Calculated properties

An inhibitor layer of trimethoxy(propyl)silane (bound by Si(nPr)(OMe)3 → SiC5H13O2* + CH2O* + ½ H2) on bare (110) face of molybdenum (1.54 nm² periodic slab model) was studied in RPBE//r2SCAN+rVV10 (remark: r2SCAN+rVV10 missed its lab check on layers' densities and losses; the first product reacted further), where its saturation coverage (until sites run out or further molecules gain over 1.5 eV less than the first) equals 1.3 molecules per nm².
Within r2SCAN+rVV10, the band of the torsion of NH2 bonded to Al (mixed with the wag of NH2 bonded to Al; the higher in wavenumber of 2 such; one mode per cell) on AlN(0001) with three NH2 and one NH3 per four surface Al atoms (one adsorbate on each) (slab model with a cell area of 1.0 nm²) (remark: not checked against measurements; the slab has an unscreened polarization field) is found to have an infrared intensity (per cell, field normal to the surface) of 0.0 km/mol.
Within r2SCAN on HSE06 geometries, interstitial Cu in α-Al2O3 [R-3c] (charge 0, spin 1/2, about C1 symmetry, nucleus: Cu with 6 O at 2.01 to 2.35 Å and 2 Al at 2.12 to 2.28 Å, part of the defect, 2.12 Å from the atom with the most spin) (remark: not checked against measurements; this charge is never the stable one) is found to have a quadrupole coupling eQVzz/h of ⁶³Cu of -12.2 MHz.
Within transition-state theory on r2SCAN+rVV10, the reaction Si-O + HF → Si-F + H-O of one molecule with one Si-O bond in amorphous SiO2 (at one 1.63 Å bond picked as typical, with the attacked Si bonded to 4 O, and the leaving O to 2 Si at an angle of 126° to the bond) (remark: not checked against measurements; a learned potential made the glass; may be several orders of magnitude too high; the highest of 2 saddles; no tunnelling or back reaction) is found to have a log10 of the rate constant in s⁻¹ (once the molecule is beside the bond, 25 °C) of -11.2 and a log10 of the rate per bond in s⁻¹ (in equilibrium with the gas at 1 bar, 25 °C) of -11.2.
Within DD-r2SCAN, an antimony atom occupying a silicon lattice site neighboring a boron atom occupying a silicon lattice site (Sb_Si–B_Si) in zincblende Si0.5Ge0.5 (chemically ordered alloy, most stable configuration at every charge state) (remark: not checked against measurements) is found to have a lowest principal value of the elastic dipole (positive if it expands the crystal) (charge 0) of -2.6 eV, a middle principal value of the elastic dipole (positive if it expands the crystal) (charge 0) of -2.5 eV and a highest principal value of the elastic dipole (positive if it expands the crystal) (charge 0) of -1.8 eV.
A silicon atom occupying a zinc lattice site (Si_Zn) in rhombohedral ZnInGaO4 [R3m, no. 160] (ordered host, 1×10²⁰ defects per cm³ in charge state +2, excluding free-carrier scattering) was studied in r2SCAN + T-matrix and Boltzmann transport (remark: this method missed its lab check on dopants that give free carriers; the defect's scattering is probably a little low; the real, disordered material conducts heat much less well), where its mean phonon-defect scattering rate (0.5 THz) equals 0.12 ns⁻¹, its mean phonon-defect scattering rate (1 THz) equals 2.6 ns⁻¹, its mean phonon-defect scattering rate (1.5 THz) equals 25 ns⁻¹, its mean phonon-defect scattering rate (2 THz) equals 160 ns⁻¹, its mean phonon-defect scattering rate (3 THz) equals 65 ns⁻¹ and its mean phonon-defect scattering rate (4 THz) equals 89 ns⁻¹.
Within HISS, an O vacancy near the interface of Al2SiO5 on GaN(0001) (0.8 Å into the amorphous Al2SiO5 from interface 1, the Ga face, (0001), of GaN against Al2SiO5, total charge +1, reaction: H in the O vacancy → the vacancy + H on a nearby anion) (remark: one path at one site in one model; not checked against measurements) is found to have a forward barrier of 2.96 eV.
Within a collision-limit estimate on PBE0-D3(BJ), the gas-phase reaction Zn(NH2)(NMe2) → Zn(NMe2) + NH2 (remark: not checked against measurements) is found to have a log10 of an upper bound on the high-pressure rate constant in s⁻¹ (200 °C) of -19.5, a log10 of an upper bound on the high-pressure rate constant in s⁻¹ (300 °C) of -12.9 and a log10 of an upper bound on the high-pressure rate constant in s⁻¹ (400 °C) of -8.3.
Within r2SCAN-D4//PBE0-D3(BJ), the gas-phase reaction InH3 → InH + H2 (remark: not checked against measurements) is found to have an activation enthalpy at 298 K (one step) of 202.6 kJ/mol.
the reaction Mo(N(CH3)2)2* + H* → Mo(N(CH3)2)* + HN(CH3)2* on Si-terminated Mo5Si3(110) was studied in rev-vdW-DF2 (remark: the saddle is only one stage's, and another may be higher; DFT didn't follow the whole path), where its Mo-N distance in the transition state (breaking bond) equals 2.13 Å, its N-H distance in the transition state (forming bond) equals 1.50 Å, its magnitude of the transition state's imaginary frequency (rigid slab) equals 1190 cm-1, its net Bader charge on the adsorbate in the transition state equals 0.17 e and its zero-point correction to the forward barrier equals -0.05 eV.
rutile GeO2 [P42/mnm] was studied in PBEsol, where its lattice constant a equals 4.449 Å and its lattice constant c equals 2.909 Å. When it is measured, a = 4.396 Å (298 K, X-ray powder diffraction).
Within rev-vdW-DF2, 4-atom Au cluster on clean Ge(100), p(2×2) asymmetric-dimer reconstruction (unreacted with the surface) (remark: the same calculation in r2SCAN+rVV10 missed its lab check; rests on an intact structure that is metastable against reacting with the surface; the flat form isn't level) is found to have an energy of the heaped or upright form less the flat-lying form of 0.40 eV.